cubic BaMoO3: calculated and measured properties

Resistivity at 300 K. Calculations give 9.08 μΩ cm with PBEsol. Experiment gives 2000 μΩ cm (300 K).

Density. Calculations give 7.07 g/cm³ with r²SCAN+rVV10, 7.237 g/cm³ with PBEsol, 6.954 g/cm³ with PBE, 7.12 g/cm³ with vdW-DF3-opt2 and 7.01 g/cm³ with r2SCAN. Experiment gives 7.08 g/cm³ (cubic perovskite, theoretical density) and 7.079 g/cm³ (perovskite type, X-ray cell volume).

Shear modulus. Calculations give 101.4 GPa with WC, 99 GPa with r²SCAN+rVV10, 96.13 GPa with PBEsol+U, 97.43 GPa with PBEsol, 57.58 GPa with PET-OMat-S (machine-learned potential), 109.1 GPa with HSE12, 96 GPa with r2SCAN, 89.77 GPa with PET-MAD-S 1.6 (machine-learned potential), 114.2 GPa with LDA, 88.54 GPa with PBE, 24.78 GPa with SevenNet-0 (machine-learned potential), 21.38 GPa with CHGNet 0.3.0 (machine-learned potential), 30.6 GPa with SevenNet-l3i5 (machine-learned potential) and 107.2 GPa with HSE06. In the lab it is 94 GPa (cubic perovskite).

Lattice constant a. Calculations give 4.011 Å with PBEsol, 4.065 Å with PBE and 4.039 Å with r2SCAN. Experiment gives 4.041 Å (cubic perovskite, 300 K, powder XRD).

Formation energy. Calculations give -2.506 eV/atom with WC, -2.642 eV/atom with r2SCAN, -2.206 eV/atom with rMS-RPBEl, -2.382 eV/atom with PBE, -2.416 eV/atom with RPBE, -2.34 eV/atom with HSE06, -2.516 eV/atom with PBEsol, -2.548 eV/atom with MS2, -2.529 eV/atom with TM, -2.716 eV/atom with r²SCAN+rVV10, -2.567 eV/atom with RPA@r²SCAN, -2.654 eV/atom with vdW-DF3-opt2 and -2.682 eV/atom with SCAN. Experiment gives -1227 kJ/mol, or -2.543 eV per atom (formation enthalpy, give or take 0.031, at 298 K, by bomb calorimetry and emf).